As measured, CrO(OH) (Pmn21) has a bulk modulus of 191 GPa (300 K, synchrotron X-ray diffraction to 6.2 GPa). As measured, CrO(OH) (bracewellite, Pnma) has a density of 4.286 g/cm³ (calculated from X-ray cell). According to r²SCAN+U+rVV10, α-chromium oxide hydroxide (space group R3m) has a shear modulus of 51.3 GPa, a Young's modulus of 136 GPa, a Poisson ratio of 0.33, a theoretical density of 4.10 g/cc, an incompressibility K of 129 GPa and a universal anisotropy index A^U of 5.0.

According to DFT (r2SCAN), tetragonal AlCoZr4 (space group I422) has an absolute value of eQV_zz/h at the cobalt nucleus of 2.92 MHz, a highest nuclear quadrupole resonance frequency of cobalt of 0.626 MHz, an aluminum electric field gradient (Vzz) of 1.17 ×10²¹ V/m², an Al-site field-gradient asymmetry parameter of 0.00, an absolute value of eQV_zz/h at the aluminum nucleus of 4.15 MHz and a highest nuclear quadrupole resonance frequency of aluminum of 1.25 MHz.

At the DFT (r2SCAN) level, CaNi6Si4 (space group P-6m2) shows a mean Bader atomic volume of calcium of 11.7 Å3, a mean Bader atomic volume of nickel of 12.4 Å3 and a mean Bader atomic volume of silicon of 12.8 Å3.

According to DFT (r2SCAN), rhombohedral Ga2Mg2Zn15 (space group R-3m) has a per-atom electron population of the occupied Zn(3d) states of 10, a centroid of the occupied Zn 3d PDOS (EF = 0) of -8.00 eV, a per-atom electron population of the occupied Ga(4s) states of 1.5, a centroid of the occupied Ga 4s PDOS (EF = 0) of -6.46 eV, a per-atom electron population of the occupied Ga(4p) states of 3.2 and a centroid of the occupied Ga 4p PDOS (EF = 0) of -3.75 eV.